Calculated properties

HSE06+D3(BJ) gives monoclinic C6H8N8Se8 [C2/m, monoclinic] (under 3 GPa pressure) an atomic volume of 12.3 Å^3/atom.
SevenNet-l3i5 (machine-learned potential) predicts that C49 zirconium disilicide (under 5 GPa pressure) has an atomic volume of 16.2 Å^3/atom. When ZrSi2 (Cmcm) at ambient pressure is measured, the volume is 16.71 Å³/atom (diffraction).
HSE06 predicts that hexagonal Y3RhAgPdGa3 [P-6, hexagonal] (ε_[11-20] = +0.75%, uniaxial) has an atomic volume of 19.9 Å^3/atom.
SCAN+rVV10 gives rhombohedral SrNiF6 [R-3, rhombohedral] an atomic volume of 12.8 Å^3/atom. In experiments on SrNiF6 (R-3m), the volume is 12.02 Å³/atom (diffraction).
PET-OMat-S (machine-learned potential) gives trigonal Ba2Li6In [P-3m1, trigonal] (ε_[0001] = -3%, uniaxial) an atomic volume of 28.5 Å^3/atom.
HSE06+D3 gives triclinic C18H14O2Se2 [P-1, triclinic] (+1.5% isotropic strain within the (001) plane) an atomic volume of 11.1 Å^3/atom.
PBEsol gives monoclinic Ir5Pt3Ni2 [Cm, monoclinic] (Cm ordered phase, 50% dissimilar pairs) an atomic volume of 13.7 Å^3/atom.
PET-MAD-S 1.6 (machine-learned potential) gives tetragonal caesium lead iodide an atomic volume of 49.2 Å^3/atom. Experimentally, CsPbI3 (Pnma) has a volume of 44.51 Å³/atom (295 K, diffraction).
PBEsol gives monoclinic La2AlLuO6 [Pm, monoclinic] an atomic volume of 16.2 Å^3/atom.
HSEsol predicts that Sc4PtNi2Ga [R-3m] has an atomic volume of 16.6 Å^3/atom.
PBEsol predicts that orthorhombic PtCuPTe2 [Cmc2_1, orthorhombic] has an atomic volume of 21.1 Å^3/atom.
SevenNet-0 (machine-learned potential) gives CaPdAl2Ge [I4mm] an atomic volume of 19.5 Å^3/atom.
SOGGA11 predicts that orthorhombic CuAuAgIn [Pmm2, orthorhombic] has an atomic volume of 17.8 Å^3/atom.
rVV10+U gives monoclinic SrMg2NiF8 [P2/m, monoclinic] (magnetic configuration: parallel) an atomic volume of 13.2 Å^3/atom.
PET-OMat-S (machine-learned potential) gives rhombohedral TiRhCoSn [R3m, rhombohedral] an atomic volume of 15.2 Å^3/atom.
r2SCAN predicts that hexagonal CsMnBr3 (caesium manganese bromide) [P6_3/mmc, hexagonal] (-1% isotropic strain within the (0001) plane) (remark: not the ground state) has an atomic volume of 32.8 Å^3/atom. Experiment gives unstrained CsMnBr3 (P63/mmc) a volume of 32.76 Å³/atom (diffraction).
PBEsol predicts that tetragonal Pd6SbTe2 [I4mm, tetragonal] (under 7.5 GPa pressure) has an atomic volume of 17.6 Å^3/atom.
HSE06 gives rhombohedral Na4ZnAs2 [R-3m, rhombohedral] an atomic volume of 27.1 Å^3/atom.
HSE06 predicts that tetragonal LaSc2ZnN [P4/mmm, tetragonal] has an atomic volume of 20.2 Å^3/atom.
r2SCAN predicts that hexagonal ZrCuGa [P6_3/mmc, hexagonal] has an atomic volume of 16.5 Å^3/atom.
HSE06 predicts that Ba2CoPtN [P4/mmm] (remark: not the ground state; doubtful) has an atomic volume of 22.5 Å^3/atom.
HSE06 predicts that CsRhS2 [R3m] has an atomic volume of 22.3 Å^3/atom.
rVV10 predicts that C24H10F24N10Rh2 [P-1] has an atomic volume of 12.0 Å^3/atom. In experiments on it, the volume is 12.58 Å³/atom (100 K, diffraction).
PBEsol predicts that Mg5Zn [Amm2] has an atomic volume of 20.7 Å^3/atom.
MACE-MPA-0 (machine-learned potential) predicts that trigonal Nb3TiSi2Sn2 [P-3m1, trigonal] (P-3m1 ordered phase, 20% dissimilar pairs) has an atomic volume of 18.9 Å^3/atom.
PET-OMat-S (machine-learned potential) predicts that Ti6NbWFe4 [I4/mmm] has an atomic volume of 14.3 Å^3/atom.
SevenNet-l3i5 (machine-learned potential) gives LuCuO3 [R-3c] an atomic volume of 10.5 Å^3/atom.
r2SCAN predicts that monoclinic NiPd2Sn4 [Cm, monoclinic] (-3% isotropic strain within the (010) plane) has an atomic volume of 19.2 Å^3/atom.
MACE-MPA-0 (machine-learned potential) gives orthorhombic SrNb2O5 [Cmmm, orthorhombic] an atomic volume of 13.0 Å^3/atom.
PBEsol gives rhombohedral PbZn4Te5 [R-3m, rhombohedral] (under 4 GPa pressure) an atomic volume of 23.1 Å^3/atom.
PBEsol predicts that Ti4NiRh [P4/mmm] has an atomic volume of 14.5 Å^3/atom.
HSE06 gives rhombohedral NaCdI3 [R-3, rhombohedral] an atomic volume of 37.2 Å^3/atom.